- Nd₂O₄ (C2/m): r²SCAN mean atomic volume 14.6 Å³/atom
- Ta4InC2 (Cmcm): r²SCAN mean atomic volume 14.7 Å³/atom
- Zn2SiO4 (I-42d): r²SCAN mean atomic volume 11.3 Å³/atom [lab value: Zn2SiO4 (R-3): volume 12.52 Å³/atom (diffraction)]
- TaIr4Al3 (P4/mmm): r²SCAN mean atomic volume 14.4 Å³/atom
- Al₃MnNi₄ (Im-3m): r²SCAN mean atomic volume 11.8 Å³/atom
- Cu2BeGeTe4 (I-42m): r²SCAN mean atomic volume 25.7 Å³/atom
- Ca₆MnO₈Zn (P4/mmm): r2SCAN+U mean atomic volume 12.9 Å³/atom
- ClSV (C2/m): r²SCAN mean atomic volume 21.1 Å³/atom
- MgInON (Pca21): HSE06 mean atomic volume 13.8 Å³/atom
- ErSCl (Pmmn): HSE06+D3 mean atomic volume 24.9 Å³/atom
- BRe₂W (Cmcm): r²SCAN mean atomic volume 12.6 Å³/atom
- ordered Mg₁.₅Zn₀.₅Au (P-3m1): r²SCAN mean atomic volume 17.4 Å³/atom